{"formula": "LaTeCl", "sg": "P4/nmm", "case": "valence-band holes", "xc": "HSE06 + spin-orbit coupling", "Seebeck coefficient at 900 K and a carrier concentration of 1e+18 cm⁻³ [μV/K]": 534, "Seebeck coefficient at 900 K and a carrier concentration of 1e+19 cm⁻³ [μV/K]": 431, "Seebeck coefficient at 900 K and a carrier concentration of 1e+20 cm⁻³ [μV/K]": 241, "Seebeck coefficient at 900 K and a carrier concentration of 1e+21 cm⁻³ [μV/K]": 83}
{"formula": "Sr3Ru2O7", "sg": "I4/mmm", "xc": "r²SCAN", "spin-wave stiffness [meV Å²]": 154, "exchange stiffness parameter [pJ/m]": 1.6}
{"formula": "NaLaEuF6", "sg": "P3", "xc": "r2SCAN+U", "Curie temperature TC [K]": 0.46, "mean-field critical temperature [K]": 0.66, "ΘCW [K]": 0.66, "magnon bandwidth W [meV]": 0.085, "spin-wave stiffness [meV Å²]": 0.20, "exchange stiffness parameter [pJ/m]": 0.00}
{"formula": "BaSi2O5", "sg": "C2/c", "case": "holes", "xc": "HSE06 + spin-orbit coupling", "remark": "The holes are so heavy that they may hop rather than move in bands, which the calculation assumes", "Seebeck coefficient at room temperature and a carrier concentration of 1e+21 cm⁻³ [μV/K]": 109}
{"formula": "Sc2CoSi", "sg": "Amm2", "xc": "r²SCAN", "magnon bandwidth W [meV]": 537, "maximum spin wave speed c_max [km s⁻¹]": 76, "min. magnon speed [km s⁻¹]": 29}
{"formula": "BaLaAuTeSe2", "sg": "Cmcm", "xc": "r2SCAN + spin-orbit coupling", "a-axis electrical conductivity per relaxation time σ/τ of the undoped material at 600 K [×10¹⁸ per Ω m s]": 2.1e-05, "intrinsic b-axis conductivity per unit relaxation time (σb/τ) at T = 600 K [×10¹⁸ per Ω m s]": 3.1e-06, "c-axis electrical conductivity per relaxation time σ/τ of the undoped material at 600 K [×10¹⁸ per Ω m s]": 8.7e-06}
{"formula": "Ba3CrN3", "sg": "P63/m", "case": "neutral nitrogen monovacancy, N-rich", "xc": "r²SCAN", "unrelaxed defect formation energy [eV]": 3.46}
{"formula": "AlSe", "sg": "P63/mmc", "xc": "r2SCAN + spin-orbit coupling", "Seebeck coefficient Sc of the undoped material at 900 K [μV/K]": 406}
{"formula": "Sr(N3)2", "sg": "Fddd", "case": "at 300 K", "xc": "r²SCAN", "phonon frequency below which 50% of the heat is carried for a grain size of 100 nm [1/cm]": 66, "phonon frequency below which 90% of the heat is carried for a grain size of 100 nm [1/cm]": 157}
{"formula": "Sr2Au3Al6", "sg": "P-62m", "xc": "r²SCAN", "size of the Au NMR quadrupolar coupling CQ [MHz]": 178, "highest Au NQR frequency [MHz]": 91.2}
{"formula": "RhIr2Pt", "sg": "P4mm", "xc": "r²SCAN", "Vzz(Rh) [×10²¹ V/m²]": -0.09, "Vzz(Pt) [×10²¹ V/m²]": 1.27, "η of the EFG at Pt": 0.00}
{"formula": "Ti2MnGe2", "sg": "P4/mbm", "xc": "r2SCAN + spin-orbit coupling", "Ti orbital moment for magnetization along the c axis [μ_B]": -0.017, "Mn orbital moment for magnetization along the c axis [μ_B]": 0.014, "m_orb(Ti) for M ∥ a [μ_B]": -0.012, "m_orb(Mn) for M ∥ a [μ_B]": 0.013}
{"formula": "Cs2AgBiCl6 double perovskite", "sg": "Fm-3m", "case": "on the r2SCAN+rVV10 structure", "expt.": "band gap = 2.5 eV (single crystal, diffuse reflectance)", "xc": "G0W0 and the Bethe-Salpeter equation, for the lowest exciton, which may be dark or indirect", "remark": "estimated for the indirect exciton, with the direct one at 4.06 eV", "computed optical gap [eV]": 3.04}
{"formula": "FeAu8", "sg": "I4/mmm", "xc": "r2SCAN + spin-orbit coupling", "magnetic anisotropy energy density [MJ/m³]": 0.24, "magnetocrystalline anisotropy energy [meV per magnetic atom]": 0.23}
{"formula": "CoIn2Sn", "sg": "Cmcm", "xc": "r2SCAN + spin-orbit coupling", "orbital magnetic moment of tin with spins along the b axis [μ_B]": 0.003, "m_orb(Sn) for M ∥ a [μ_B]": -0.001}
{"formula": "TlHg2InF8", "sg": "P-1", "xc": "r²SCAN", "Vzz(Hg) [×10²¹ V/m²]": 31.6, "η of the EFG at Hg": 0.92, "size of the Hg NMR quadrupolar coupling CQ [MHz]": 295, "highest Hg NQR frequency [MHz]": 167}
{"formula": "CuIn2PSe2", "sg": "I-4m2", "xc": "HSE06 + spin-orbit coupling", "a-axis electrical conductivity per relaxation time σ/τ of the undoped material at 600 K [×10¹⁸ per Ω m s]": 0.0023, "a-axis electrical conductivity per relaxation time σ/τ of the undoped material at 900 K [×10¹⁸ per Ω m s]": 0.052, "c-axis electrical conductivity per relaxation time σ/τ of the undoped material at 600 K [×10¹⁸ per Ω m s]": 0.0024, "c-axis electrical conductivity per relaxation time σ/τ of the undoped material at 900 K [×10¹⁸ per Ω m s]": 0.054}
{"formula": "Ca2CoNi3As4", "sg": "P-4m2", "xc": "r2SCAN + spin-orbit coupling", "magnetic anisotropy energy density [MJ/m³]": -0.38, "magnetocrystalline anisotropy energy [meV per magnetic atom]": -0.38}
{"formula": "Rb5InPb8", "sg": "R-3m", "xc": "r2SCAN + spin-orbit coupling", "remark": "The undoped crystal's own electrons and holes change the coefficient by 10 μV/K or more up to 10¹⁹ per cm³ at 600 K and up to 10²⁰ at 900 K, and the second set's often at heavier doping and lower temperature too. Those values hang on the gap, and on giving electrons and holes the same relaxation time. r2SCAN usually makes a gap too narrow. HSE06 gives these bands a gap of 0.50 eV", "thermoelectric power of the undoped crystal at 900 K with density-of-states scattering [μV/K]": -6}
{"formula": "orthorhombic MgGeN2", "sg": "Pna21", "case": "Al on Ge's site, in the growth that favours it most", "xc": "r2SCAN with HSE06 band edges", "remark": "further charges may be stable", "formation energy (EF = Eg/2) [eV]": 0.72}
{"formula": "BaIn2O4", "sg": "P21/c", "case": "indium self-interstitial", "xc": "r2SCAN with HSE06 band edges", "remark": "further charges may be stable", "(+3/+1) CTL above the VBM [eV]": 2.05, "(+3/+1) CTL below the CBM [eV]": 0.65}
{"formula": "C10H14Cl2MnN2O2", "sg": "P-1", "xc": "r2SCAN + spin-orbit coupling", "magnetic anisotropy energy density [MJ/m³]": 0.0017, "magnetocrystalline anisotropy energy [meV per magnetic atom]": 0.0032}
{"formula": "CaIrSb2", "sg": "P4/nmm", "xc": "r²SCAN", "Vzz(Ir) [×10²¹ V/m²]": -3.95, "η of the EFG at Ir": 0.00}
{"formula": "Ca2GeSiN4", "sg": "I-4", "case": "silicon-site phosphorus, in equilibrium with the phases into which the crystal would decompose", "xc": "r2SCAN with HSE06 band edges", "formation energy (EF = Eg/2) [eV]": 0.97}
{"formula": "a-Al0.8Nd0.2O1.5/GaN gate stack", "xc": "r2SCAN with hybrid band edges", "remark": "a learned potential made the glass; 4f levels left out; this method missed its lab check", "VBO (GaN − Al0.8Nd0.2O1.5) [eV]": 1.303}
{"formula": "Ni2AuIn", "sg": "P4/mmm", "xc": "r²SCAN", "size of the Au NMR quadrupolar coupling CQ [MHz]": 149, "highest Au NQR frequency [MHz]": 74.6}
{"formula": "PuNCl", "sg": "R-3m", "xc": "r2SCAN+rVV10", "Pu magnetic moment [μ_B]": 3.65, "N magnetic moment [μ_B]": -0.23}
{"formula": "ZrCo4As2", "sg": "P42/mnm", "xc": "r2SCAN + spin-orbit coupling", "magnetic anisotropy energy density [MJ/m³]": 0.32, "magnetocrystalline anisotropy energy [meV per magnetic atom]": 0.046}
{"formula": "Sr2AuSn", "sg": "P4/mmm", "xc": "r²SCAN", "Vzz(Au) [×10²¹ V/m²]": 7.01, "η of the EFG at Au": 0.00}
{"formula": "CuS(0001) grown on Ni3Sn4(100)", "xc": "r2SCAN+rVV10", "smallest cross-interface atomic separation [Å]": 2.13}
{"formula": "SrMgAu2Al2", "sg": "P-3m1", "case": "197Au Mössbauer spectrum", "xc": "r²SCAN", "electric quadrupole splitting at the gold nucleus [mm/s]": 1.42, "Vzz(Au) [×10²¹ V/m²]": 13.4, "η of the EFG at Au": 0.00}
{"formula": "Nb2FeNi9", "sg": "P4/mmm", "xc": "r2SCAN + spin-orbit coupling", "Fe orbital moment for magnetization along the c axis [μ_B]": 0.072, "m_orb(Fe) for M ∥ a [μ_B]": 0.068}